Calculated properties

1. Sr3Mg3N4 in P2/m, with the lattice vectors of Ca3Mg3N4: DFT-PBE K0 112 GPa
2. Y3GeN3O2 in Fmm2, +1.5% biaxial strain in the (001) plane: CHGNet 0.3.0 (machine-learned potential) V/N 13.3 Å^3/atom
3. manganese telluride (MnTe) in P6_3/mmc, P = 1 GPa: DFT (LDA) magnetic moment per atom 0.00 μ_B/atom
4. cubic SrSnO3 in Pm-3m: DFT-PBE calculated band gap 0.92 eV [measured: SrSnO3 (Pnma): band gap 3.9 eV (powder, 295 K, UV-Vis-NIR reflectance)]
5. AgAl in P63/mmc, on the lattice of CoAl: WC calculated band gap 0.00 eV
6. Al4TiC4 in P-3m1, with the lattice vectors of Al4ZrC4: optB88-vdW N(E) within ~0.4 eV of EF 0.153 states/eV per atom
7. α-B in R-3m: hybrid DFT (HSE06) calculated band gap 1.99 eV [measured: B (phase not stated): band gap 1.5 eV (300 K)]
8. PbMgSSe in Pmm2: HSE06@PBE calculated lowest direct band-gap energy E_dir 0.778 eV